formula & space group & system & functional & result & measured \\
\hline
L12 Pt$_{3}$In & - & - & BEEF-vdW & volume 17 Å³ per atom & volume 15.86 Å³/atom (diffraction) \\
monoclinic CaLuCo$_{2}$Ge$_{2}$ & C2/m & - & r²SCAN & calculated band gap 0.0 eV & - \\
rhombohedral KSr$_{2}$O$_{6}$I & R$\bar{3}$ & - & r²SCAN+D4 & minimum optical phonon frequency ω$_{min}$ at the Γ point (imaginary modes negative) 93.01 cm⁻¹; ε$_{∞}$ (isotropic average) 3.089; isotropically averaged refractive index n(λ → ∞) 1.758; Δn (n$_{e}$ − n$_{o}$) 0.006 & - \\
NiAs-type BaO & P63/mmc & - & rSCAN & calculated minimum direct energy gap 2.838 eV & BaO (NaCl type, Fm-3m): smallest direct gap 3.98 eV (single crystal, 2 K, direct gap at X point) \\
CuHg2GaSe3S & P1 & - & GGA-PBEsol & formation enthalpy -0.3 eV per atom & - \\
monoclinic BeP & C2/m & - & B1WC & volume 15 Å³ per atom & - \\
AgZn2BO4 & I-42m & - & rVV10 & electron effective mass 0.27 m₀ & - \\
rhombohedral SrTlB$_{2}$O$_{6}$ & R$\bar{3}$ & - & r²SCAN & formation enthalpy -2.1 eV per atom & - \\
RuCuAl2 & Fm-3m & - & SCAN & volume 13 Å³ per atom & - \\
tetragonal SnSiO$_{4}$ & I$\bar{4}$ & -3.6% uniaxial deformation along [100] & LDA & volume 16 Å³ per atom & - \\
ScTiP2 & P4/mmm & - & r²SCAN & ab-plane ρ × λ 13.56 10⁻¹⁶ Ω m²; ρ$_{0}$ × λ (∥ c) 11.76 10⁻¹⁶ Ω m² & - \\
tetragonal Ag$_{5}$BrI$_{4}$ & I4/mmm & -2% (110) biaxial strain & CHGNet 0.3.0+D3(BJ) (machine-learned potential) & volume 26 Å³ per atom & - \\